According to HISS, Au1 Co1 Cu1 Ni2 (#99) (biaxially strained by +0.8% in the (001) plane) has a density of states within about 0.2 eV of the Fermi level of 0.218 states/eV per atom, a spin polarisation near the Fermi level of -6.89 % and a largest spin moment on one atom of 1.881 μB. At the HSE level, As1 Ba2 Bi2 Ca2 P1 Zn2 (#8) (external pressure of 4.5 GPa) shows a computed band gap of 0.64 eV. According to r²SCAN, C1 Cd1 F1 Na1 O3 (#187) has a mean electron effective mass of 0.45 m_e. In experiments on unstrained Ag1 F2 (Pbca), the volume is 13.59 Å³/atom (diffraction). According to r2SCAN+D3(BJ), Ag1 F2 (#71) (biaxially strained by +1.5% in the (010) plane) has a volume of 13.8 Å³/atom. At the r²SCAN level, NbW2O6 (P42/mnm) shows a density of 9.060 g/cm³, a mean distance to the nearest neighbour of 1.984 Å, a lattice constant a of 4.967 Å, a lattice constant c of 8.271 Å and a mean distance from the W site to its 6 nearest neighbours of 2.016 Å. According to GGA-PBEsol, MgHgSn2P4 (I-4) (remark: without LO-TO splitting) has a highest zone-center phonon frequency of 363 cm-1. At the rev-vdW-DF2 level, Al1 Ge1 H1 Sr1 (#156) shows a computed band gap of 0.72 eV. At the mBEEF level, SrCo2Ga2 (Fddd) (remark: doubtful: it includes the strain energy of another functional's geometry) shows a formation energy of -0.21 eV/atom. At the GGA-PBEsol level, Ni1 Pt3 Se4 (#69) shows a density of states within about 0.2 eV of the Fermi level of 0.363 states/eV per atom. According to HSE, Ca1 O3 Pd1 (#186) (using the CaNiO3 cell parameters) (remark: doubtful) has a computed smallest direct gap of 3.397 eV and a hole mass (harmonic mean over directions) of 3.647 m_e. At the HSE level, alpha-NbO2 (I41/a) (remark: without LO-TO splitting) shows a highest zone-center phonon frequency of 835 cm-1. According to r²SCAN, Fe2Pt5Ni3 (C2/m) has a net magnetic moment of 1.05 μB/atom. According to GGA-PBEsol, Nb15Co (Cmmm) has a volume of 17.0 Å³/atom. According to r²SCAN, CdHgZn2Te4 (Pm) has a volume of 31.6 Å³/atom. According to HSEsol, hexagonal Co3N (biaxially strained by -1.6% in the (10-10) plane) has a largest spin moment on one atom of 1.457 μB. According to r2SCAN+D3(BJ), F6 N1 O2 Sb1 (#65) (external pressure of 2 GPa) has a median energy of the optical transitions of 11.79 eV.